Calculated properties

MnNiPO5 [No. 15] was studied in PBE+U, where its average volume per atom equals 11.2 Å^3/atom.
Within PBE, SnF2 [No. 92] (-1% biaxial strain in the (110) plane) is found to have an out-of-plane strain normal to (110) of 0.106 %.
Hg2Zn6S7Se [No. 156] (+2% biaxial strain in the (11-20) plane, other dimensions held) was studied in PBE+U, where its computed minimum direct energy gap equals 0.677 eV.
rhombohedral KAsF6 (+1.5% uniaxial strain along [11-20]) was studied in PBE, where its ΔE vs. the undeformed cell equals -0.035 meV/atom and its uniaxial stress (+ tensile, − compressive) equals 0.210 GPa.
Cd2Be2S3Se [Pmm2] was studied in PET-MAD-S 1.6+D3(BJ) (machine-learned potential) (remark: without LO-TO splitting), where its ω_max(Γ) equals 577 cm^-1.
Sn3Ge2SiN8 [No. 6] (+1% biaxial strain in the (001) plane) was studied in PBE0@PBE, where its computed minimum direct energy gap equals 3.009 eV.
Al2CS [R3m] was studied in LDA (remark: doubtful), where its average volume per atom equals 15.0 Å^3/atom.
BaSrO2 [No. 74] (C2/m order) was studied in SevenNet-0 (machine-learned potential), where its average volume per atom equals 19.9 Å^3/atom.
Within SevenNet-0+D3(BJ) (machine-learned potential), ScInO3 [No. 12] is found to have a Voigt–Reuss–Hill shear modulus of 35.18 GPa, a Young's modulus (Voigt–Reuss–Hill average) of 97.23 GPa, a Poisson's ratio (Hill) of 0.382, a polycrystalline P-wave velocity of 5.837 km s⁻¹, a polycrystalline shear wave velocity of 2.554 km s⁻¹ and a ΘD (elastic) of 367.1 K.
Within PBE, Er3Co3Bi4 [No. 220] is found to have a formation enthalpy of -0.32 eV per atom.
Within PBE, SnHfO4 [No. 14] is found to have an average Hf-site bond length (6 nearest neighbors) of 2.096 angstrom.
A two-dimensional crystal of InSe (+3% biaxial strain in its plane) was studied in LDA (remark: without LO-TO splitting), where its ω_max(Γ) equals 221 cm^-1.
Experiment gives LaGa2 (P6/mmm) a = 4.309, c = 4.425 Å (293 K, diffraction). LaGa2 [No. 191] was studied in PBEsol, where its crystal density equals 6.683 g/cm³, its mean nearest-neighbour (NN) spacing equals 2.743 angstrom, its length of lattice vector a equals 4.270 angstrom, its c-axis lattice parameter equals 4.380 angstrom and its average La-site bond length (12 nearest neighbors) equals 3.298 angstrom.
3C-SiC (-2% biaxial strain in the (001) plane) was studied in SCAN, where its ΔE vs. the undeformed cell equals 12.54 meV/atom and its direction-averaged in-plane stress σip (positive for tension) equals -9.853 GPa.
M'-YTaO4 was studied in TPSS (remark: doubtful: it includes the strain energy of another functional's geometry), where its total-energy difference E − E_P-4m2 equals -208.0 meV/atom.
Within LDA, In4GaAs2Sb3 [No. 160] (+2% biaxial strain in the (001) plane) is found to have a computed electronic band gap of 0.00 eV.
Experimentally, SrRuO3 (phase not stated) at ambient pressure has a band gap of 0 eV (metallic, no gap). cubic perovskite SrRuO3 (at 3 GPa) was studied in PW91 (remark: not the ground state), where its computed electronic band gap equals 0.00 eV.
WS3 [P4/ncc] was studied in r2SCAN (remark: doubtful: it includes the strain energy of another functional's geometry), where its formation enthalpy equals -0.38 eV per atom.
Within PBEsol, CsCdBr3 [P63/mmc] (remark: doubtful) is found to have a refractive index difference ne − no of 0.044.
Within r2SCAN, CsCl-type ThBi (on the lattice of ThSb) is found to have a near-Fermi-level density of states (DOS, window half-width ≈ 0.2 eV) of 0.946 states/eV per atom and a mean Fermi velocity ⟨vF⟩ of 4.174 10⁵ m/s.
Within r2SCAN, a two-dimensional crystal of VSnSe4 (+2% uniaxial strain in its plane, at right angles to a shortest lattice vector, other dimensions held) is found to have a work function φ of 5.79 eV.
Hf2N2S [Immm] was studied in PBE, where its formation enthalpy equals -1.84 eV per atom.
Within SevenNet-0 (machine-learned potential), AuAsTe2 [No. 156] (remark: doubtful: it relaxed to a cell whose proportions differ from the given one's by over 8%; without LO-TO splitting) is found to have an ω_max(Γ) of 139 cm^-1.
Hf3Co3GeSi2 [P-6] was studied in SevenNet-l3i5 (machine-learned potential), where its average volume per atom equals 14.7 Å^3/atom.